Simulation summary

Sn4S5Te2Se (#6) by r²SCAN+rVV10 -> calculated band gap 0.0 eV
2H-AlP, (10-10) facet, 10.0 Å thin film by PBE -> calculated band gap 1.8 eV [measured: bulk AlP (zincblende, F-43m): band gap 2.41 eV (300 K, indirect)]
SrMgSe2 (#123), (110) facet, 8.9 Å thin film by HSE06@PBE -> calculated band gap 1.8 eV
chalcopyrite-type ZnSnSb2, (110) facet, 6.7 Å thin film by PBEsol -> calculated band gap 0.0 eV [measured: bulk ZnSnSb2 (chalcopyrite, I-42d): band gap 0.4 eV (298 K)]
BiSbSe2Te (C2/m), sheet, 1 layer by PBE0@PBE -> calculated band gap 2.0 eV [measured: bulk BiSbSe2Te (phase not stated): band gap 0.3 eV (single crystal, approximate, bulk gap of topological insulator)]
C49 HfSi2 by WC -> calculated band gap 0.0 eV [measured: band gap 0 eV (metallic, no gap)]
CdI2-type RhTe2, (10-10) facet, 10.2 Å thin film by PBEsol -> calculated band gap 0.0 eV [measured: bulk RhTe2 (phase not stated): band gap 0 eV (a metal, no gap)]
tetragonal IrV, (110) facet, 11.5 Å thin film by r2SCAN -> calculated band gap 0.0 eV
YSc3In2N6 (#12) by LDA -> calculated band gap 0.6 eV
Cd2ZnTe3 (#156), (11-20) facet, 4.6 Å thin film by LDA -> calculated band gap 2.1 eV
HgCdSTe (R3m), (11-20) surface, 6.6 Å film by PBEsol -> calculated band gap 1.2 eV
Sr2HfSnO6 (I4/m) by HSE06@PBE -> calculated band gap 6.0 eV
CoF3 (#167), (10-10) facet, 5.9 Å thin film by PBE (remark: not the ground state) -> calculated band gap 0.3 eV
CrSBr (#59) by LDA (remark: doubtful: the gap is so narrow that the bands may be crossed or inverted) -> calculated band gap 0.1 eV [measured: optical gap 1.37 eV (20 K, exciton resonance from polarised reflectance)]
Cu, (001) film, about 7 Å thick, with Sn for the outermost Cu by WC -> calculated band gap 0.0 eV
zinc-blende BP, (110) facet, 4.8 Å thin film by HSE06 -> calculated band gap 0.0 eV [measured: bulk BP (F-43m): band gap 2.1 eV (indirect)]